We ran r²SCAN+D3(BJ) on TaPCl (Cm) (-2% biaxial strain in the (001) plane) and found that its volume per atom is 19 Å³/atom.
When ordered Ag2CdSn0.5Ge0.5S4 (Pm, No. 6) (under 3 GPa pressure) is calculated with DFT-r2SCAN, the volume per atom is 23 Å³/atom.
When Co1 Sc1 Si2 Ti1 (C2/m, No. 12) is calculated with DFT-r2SCAN, the volume per atom is 15 Å³/atom.
We ran r²SCAN+D3(BJ) on C17H15NS4 (P1) and found that its volume per atom is 11 Å³/atom.
When Ir4 Mn1 V3 (Cmmm, No. 65) is calculated with DFT-r2SCAN (remark: doubtful), the volume per atom is 14 Å³/atom.
We ran HSE12s on HfRh5 (Cmmm) and found that its volume per atom is 14 Å³/atom.
When Ir1 Mg3 O6 (R-3, No. 148) (biaxially strained by +2% in the (0001) plane) is calculated with MACE-MPA-0 (machine-learned potential), the volume per atom is 11 Å³/atom.
We ran DFT-PBEsol on Au1 Ba1 Ga1 Zn2 (I4mm, No. 107) and found that its volume per atom is 21 Å³/atom.
As measured, unstrained Bi2 Te3 (R-3m) has a volume of 33.95 Å³/atom (diffraction). We ran rev-vdW-DF2 on Bi2 Te3 (P-3m1, No. 164) (biaxially strained by -2% in the (0001) plane) and found that its volume per atom is 35 Å³/atom.
When Cu1 Pd1 Rh1 Zr1 (Pmmm, No. 47) is calculated with DFT-PBEsol, the volume per atom is 15 Å³/atom.
We ran DFT-r2SCAN on Sb4 Sc2 Zn1 (P-4m2, No. 115) (biaxially strained by -1.6% in the (001) plane) and found that its volume per atom is 24 Å³/atom.
When Sr2HfPtO6 (C2/m) (at 10 GPa) is calculated with SevenNet-0 (machine-learned potential), the volume per atom is 13 Å³/atom.
When Al4 As1 Ga1 N4 (I-4m2, No. 119) (+1.5% [001] uniaxial strain) is calculated with DFT-PBEsol, the volume per atom is 13 Å³/atom.
When As2 Cd1 Sn1 (Ama2, No. 40) (biaxially strained by +1.5% in the (001) plane) is calculated with DFT-r2SCAN, the volume per atom is 29 Å³/atom.
We ran MACE-MPA-0 (machine-learned potential) on As1 Se5 Zr4 (C2/m, No. 12) (biaxially strained by +2.4% in the (001) plane) and found that its volume per atom is 25 Å³/atom.
When Ni4Cu3In3 (P2/m) is calculated with MS1 (remark: doubtful: the cell isn't fully relaxed), the volume per atom is 15 Å³/atom.